Calculated properties

With DFT (PBEsol), we obtain for MgBe3Se4 (P63mc) an electron effective mass of 0.47 m_e.
With OFR2, we obtain for InAl4PAs4 (R3m) a hole mass (harmonic mean over directions) of 0.281 m_e.
With MS0, we obtain for monoclinic barium silver gold oxide (Ba2AgAuO4) (C2/m, monoclinic) a hole mass (harmonic mean over directions) of 1.211 m_e.
With r2SCAN+rVV10, we obtain for monoclinic Sn2Ge2SSe3 (Pm, monoclinic) ((001) plane strained biaxially by +2%) a lowest optical phonon at the zone centre (negative if imaginary) of 37.84 cm⁻¹.
Calculations on orthorhombic intermetallic TaMoPt2Al4 (Pmmm, orthorhombic) with BEEF-vdW yield a volume of 15.6 Å³/atom.
With PET-OMat-S (machine-learned potential), we obtain for cubic intermetallic TaMnFeSn (F-43m, cubic) (remark: without LO-TO splitting) a highest zone-center phonon of 268 cm-1.
With DFT (r2SCAN), we obtain for HfW (P4/nmm) a resistivity times mean free path, ρλ (in the basal plane) of 6.219 10⁻¹⁶ Ω m² and a resistivity times mean free path, ρλ (along c) of 14.17 10⁻¹⁶ Ω m².
Calculations on orthorhombic lanthanum bismuth aluminum oxide (LaBiAl2O6) (Imm2, orthorhombic) (+1.5% axial strain in the [100] direction) with hybrid DFT (HSE06) yield a calculated smallest direct gap of 5.072 eV, an energy relative to the unstrained cell of 2.288 meV/atom and a uniaxial stress, positive in tension of 4.422 GPa.
Calculations on ScZn2Si (P4/mmm) with DFT (PBEsol) yield a resistivity at 300 K of 9.3 μΩ cm.
With GW (G₀W₀@r2SCAN), we obtain for triclinic SiGe3Te4I4 (P1, triclinic) a calculated band gap of 1.19 eV.
Calculations on orthorhombic Ca3GeF2 (Cmcm, orthorhombic) with DFT (LDA) (remark: doubtful) yield an electron effective mass of 0.20 m_e.
Calculations on RhPd (P3m1) with hybrid DFT (HSE06) yield a calculated band gap of 0.00 eV.
Calculations on tetragonal intermetallic Mg2Pd (I4/mcm, tetragonal) with SevenNet-l3i5 (machine-learned potential) yield a formation energy of -0.52 eV/atom.
Calculations on defect chalcopyrite In2CdTe4 (4 GPa) with DD-r2SCANH yield a calculated band gap of 1.85 eV. Experimentally, In2CdTe4 (I-4) at ambient pressure has a band gap of 1.2 eV (295 K, photocurrent spectroscopy).
Calculations on Heusler NbRu2Ga (Fm-3m) with vdW-DF-cx yield a volume of 14.6 Å³/atom.
With GFN1-xTB (tight binding), we obtain for tetragonal indium gallium aluminum phosphide (InGa2AlP4) (I-4, tetragonal) a volume of 22.8 Å³/atom.